Compound; Space group; System; Functional; Remark; Result; experimental value
Sn2PtS3Se3; Cm; +2% biaxial strain in the (001) plane; LDA; doubtful: it relaxed to a cell whose proportions differ from the given one's by over 8%; "E(ε) − E(0) 5.841 meV atom⁻¹; direction-averaged in-plane stress σ_ip (positive for tension) 2.204 GPa"; -
AlInTe2; I222; -; LDA; -; ΔE_f -0.2 eV atom⁻¹; -
tetragonal As4 Ca2 Ge1 Sn1; I4̄; -; TM; doubtful: it relaxed to a cell whose proportions differ from the given one's by over 8%; ΔE_f -0.5 eV atom⁻¹; -
MgZn4STe4; I-4; -; PBEsol; -; V/N 27 Å3/atom; -
orthorhombic Sc₂Se₃ (scandium(III) selenide); Pnma; -; PBEsol; -; compression modulus 78 GPa; -
monoclinic Co1 Te5; P2/m; pressure: 1 GPa; PBEsol+DMFT; -; "maximum long-time d-shell magnetic moment in the paramagnetic phase 0.322 μ_B; largest instantaneous d-shell magnetic moment 1.352 μ_B; quasiparticle mass renormalisation 1.265"; -
orthorhombic Ge1 Si4 Sn3; Pmm2; pressure: 2 GPa; PBEsol; without LO-TO splitting; highest Γ-point phonon frequency 445 cm⁻¹; -
rhombohedral Al1 Cl6 In2 Rb1; R3; -; PBEsol; -; "direction-averaged hole mass m_h (harmonic mean) 2.630 mₑ; elastic constant C11 25.09 GPa; elastic constant C12 23.85 GPa; elastic constant C13 13.44 GPa; elastic constant C33 9.75 GPa"; -
monoclinic Au5 W1; P2/m; -; optB88-vdW; -; density of states within about 0.4 eV of the Fermi energy 0.891 states/eV per atom; -
orthorhombic C3 Si1 Ta1 Ti1; Imm2; -; LDA; -; density of states within about 0.2 eV of the Fermi energy 0.272 states/eV per atom; -
tetragonal Al4 Fe1 Ni3; P4/mmm; biaxial ε_∥ = -1.2%, (100) plane; LDA; -; density of states within about 0.2 eV of the Fermi energy 0.611 states/eV per atom; -
cubic Cu3 S4 Sb1; P4̄3m; fixed Cu₃AsS₄ cell; PBEsol; -; density of states within about 0.2 eV of the Fermi energy 0.225 states/eV per atom; -
orthorhombic Br2 Li5 N1; Immm; pressure: 12 GPa; LDA; without LO-TO splitting; highest Γ-point phonon frequency 850 cm⁻¹; -
trigonal S5 Se1 Sn3; P31m; biaxial ε_∥ = +0.75%, (0001) plane; HSEsol; -; calculated lowest direct bandgap 2.178 eV; -
RuO4; I-42m; at 6 GPa; rVV10; without LO-TO splitting; highest Γ-point phonon frequency 924 cm⁻¹; -
rhombohedral In1 S2 Y1; R3̄m; -; LDA; -; calculated lowest direct bandgap 1.444 eV; -
tetragonal C1 Cu1 La2 Rh1; P4/mmm; fixed La₂RhAuC cell; HSE06; -; density of states within about 0.2 eV of the Fermi energy 0.356 states/eV per atom; -
alpha-GeTe; R3m; +3% uniaxial strain along [11-20]; r2SCAN; -; average lateral strain -0.888 %; -
orthorhombic Ni1 Pt1 Ru2; Cmmm; biaxial ε_∥ = +1.6%, (100) plane; r2SCAN; -; "density of states within about 0.2 eV of the Fermi energy 1.438 states/eV per atom; avg. Fermi velocity v_F 3.656 10⁵ m/s; direction-averaged Drude plasma frequency 7.548 eV; product of resistivity and electron mean free path, averaged over directions 4.259 10⁻¹⁶ Ω m²; E(ε) − E(0) 9.082 meV atom⁻¹; direction-averaged in-plane stress σ_ip (positive for tension) 6.711 GPa"; -
rhombohedral Ge2 Ni1 Pt1 Si2; R3̄m; uniaxially strained by -1.2% along [0001]; MACE-MPA-0 (machine-learned potential); without LO-TO splitting; highest Γ-point phonon frequency 267 cm⁻¹; -
rhombohedral C2 Nb1 Si1; R3m; -; LDA; -; "density of states within about 0.2 eV of the Fermi energy 0.467 states/eV per atom; avg. Fermi velocity v_F 3.379 10⁵ m/s"; -
MgVO2; C2/m; -; MGGAC; -; highest spin magnetic moment among all atomic sites 2.533 μ_B; -
Sn2S3Se; P-1; +1.6% biaxial strain in the (100) plane, other dimensions held; PBE0; -; calculated lowest direct bandgap 2.372 eV; -
Ra3Sr2CaSe3Te3; Cm; -; AM05; doubtful; electron effective mass 0.39 mₑ; -
tetragonal As1 Br2 Cd4 Sb1; I4̄; -; v2-sregTM; -; electron effective mass 0.10 mₑ; -
tetragonal In1 Ir2 W1; P4/mmm; -; OFR2; -; ΔE_f -0.2 eV atom⁻¹; -
rhombohedral BTO; -; biaxial ε_∥ = +0.8%, (112̄0) plane; LDA; -; V/N 13 Å3/atom; unstrained BaTiO3 (R3m): volume = 12.84 Å³/atom (diffraction)
tetragonal La1 S2 Y1; P4/mmm; -; HSE06; -; Debye characteristic temperature from elastic data 341.3 K; -
rhombohedral Cu5 Ge1; R32; -; PBEsol; -; ρ(300 K) 9 μΩ cm; -
trigonal B2 Ga4 P1 Sb5; P3m1; -; HSE06; -; ΔE_f 0.0 eV atom⁻¹; -
tetragonal Bi3 Hf4 Sb1 Zn4; I4mm; -; PET-OMAD-S (machine-learned potential); -; "transverse wave speed c_T in a polycrystalline solid 1.818 km/s; Debye characteristic temperature from elastic data 217.4 K"; -
tetragonal Al2 Ba1 Si2; I4/mmm; -; HSE06; doubtful: it includes the strain energy of another functional's geometry; ΔE_f -0.3 eV atom⁻¹; -